First-principles data

G0W0 with the Bethe-Salpeter equation (from r2SCAN) gives orthorhombic strontium tetraborate [Pmn2₁, no. 31] (remark: estimated for the indirect exciton, with the direct one at 9.98 eV) a calculated G0W0+BSE optical gap of 9.59 eV. Experiment gives SrB4O7 (Pmn21) an optical gap of 10.33 eV (orthorhombic Pmn21, optical absorption edge). G0W0 with the Bethe-Salpeter equation (from r2SCAN) gives rhombohedral CsMg(BF₄)₃ [R3̄, no. 148] a calculated G0W0+BSE optical gap of 11.91 eV, a lowest direct exciton energy (G0W0+BSE) of 11.91 eV and a calculated exciton binding energy included in the optical gap of 1.76 eV. G0W0 with the Bethe-Salpeter equation (from r2SCAN) gives SrCaSi2F12 [R-3m] a calculated G0W0+BSE optical gap of 11.64 eV and a calculated exciton binding energy included in the optical gap of 1.28 eV. G0W0 with the Bethe-Salpeter equation (from r2SCAN) predicts that Ac2NI3 [C2/m] (remark: estimated for the indirect exciton, with the direct one at 2.10 eV) has a calculated G0W0+BSE optical gap of 1.75 eV. G0W0 with the Bethe-Salpeter equation (from r2SCAN) gives monoclinic LiLuScTaO₆ [Pm, no. 6] a calculated G0W0+BSE optical gap of 5.69 eV, a lowest direct exciton energy (G0W0+BSE) of 5.69 eV and a calculated exciton binding energy included in the optical gap of 0.65 eV. G0W0 with the Bethe-Salpeter equation (from r2SCAN) predicts that orthorhombic potassium metavanadate [Pbcm, no. 57] has a calculated G0W0+BSE optical gap of 3.50 eV, a lowest direct exciton energy (G0W0+BSE) of 3.50 eV and a calculated exciton binding energy included in the optical gap of 1.99 eV. Experimentally, it has a band gap of 3.1 eV (powder, 295 K, diffuse reflectance). G0W0 with the Bethe-Salpeter equation (from r2SCAN) gives NaScGeS4 [C2/m] a calculated G0W0+BSE optical gap of 3.04 eV, a lowest direct exciton energy (G0W0+BSE) of 3.08 eV and a calculated exciton binding energy included in the optical gap of 0.51 eV. G0W0 with the Bethe-Salpeter equation (from r2SCAN) predicts that C14H6N6Se [P1] (remark: estimated for the indirect exciton, with the direct one at 1.20 eV) has a calculated G0W0+BSE optical gap of 1.09 eV. G0W0 with the Wannier-Mott model (from r2SCAN) predicts that tetragonal Be₁₅SiB₂C₆ [P4̄m2, no. 115] (remark: estimated for the indirect exciton, with the direct one at 1.32 eV, and with the binding by the Wannier-Mott model) has a calculated G0W0+BSE optical gap of 1.26 eV. G0W0 with the Bethe-Salpeter equation (from r2SCAN) gives monoclinic MgBO₂F [P2₁/c, no. 14] (remark: estimated for the indirect exciton, with the direct one at 10.04 eV) a calculated G0W0+BSE optical gap of 9.81 eV. G0W0 with the Bethe-Salpeter equation (from r2SCAN) gives tetragonal RbBaNbO₄ [P4/nmm, no. 129] (remark: estimated for the indirect exciton, with the direct one at 3.04 eV) a calculated G0W0+BSE optical gap of 2.82 eV. G0W0 with the Bethe-Salpeter equation (from r2SCAN) predicts that triclinic Ba₃Si(BF₄)₄F₆ [P1, no. 1] has a calculated G0W0+BSE optical gap of 11.30 eV, a lowest direct exciton energy (G0W0+BSE) of 11.30 eV and a calculated exciton binding energy included in the optical gap of 1.72 eV. G0W0 with the Bethe-Salpeter equation (from r2SCAN) gives orthorhombic TlBaF₅ [Pnma, no. 62] a calculated G0W0+BSE optical gap of 4.90 eV, a lowest direct exciton energy (G0W0+BSE) of 4.90 eV and a calculated exciton binding energy included in the optical gap of 0.92 eV. G0W0 with the Bethe-Salpeter equation (from r2SCAN) predicts that chrysoberyl (beryllium aluminate) has a calculated G0W0+BSE optical gap of 9.49 eV, a lowest direct exciton energy (G0W0+BSE) of 9.49 eV and a calculated exciton binding energy included in the optical gap of 0.55 eV. As measured, BeAl2O4 (Pnma) has a band gap of 9.0 eV (chrysoberyl, single crystal). G0W0 with the Bethe-Salpeter equation (from r2SCAN) predicts that LiBC2O6 [C2] (remark: estimated for the indirect exciton, with the direct one at 6.61 eV) has a calculated G0W0+BSE optical gap of 6.13 eV. G0W0 with the Bethe-Salpeter equation (from r2SCAN) predicts that rhombohedral BaPdO₂ [R3̄, no. 148] (remark: estimated for the indirect exciton, with the direct one at 2.07 eV) has a calculated G0W0+BSE optical gap of 1.96 eV.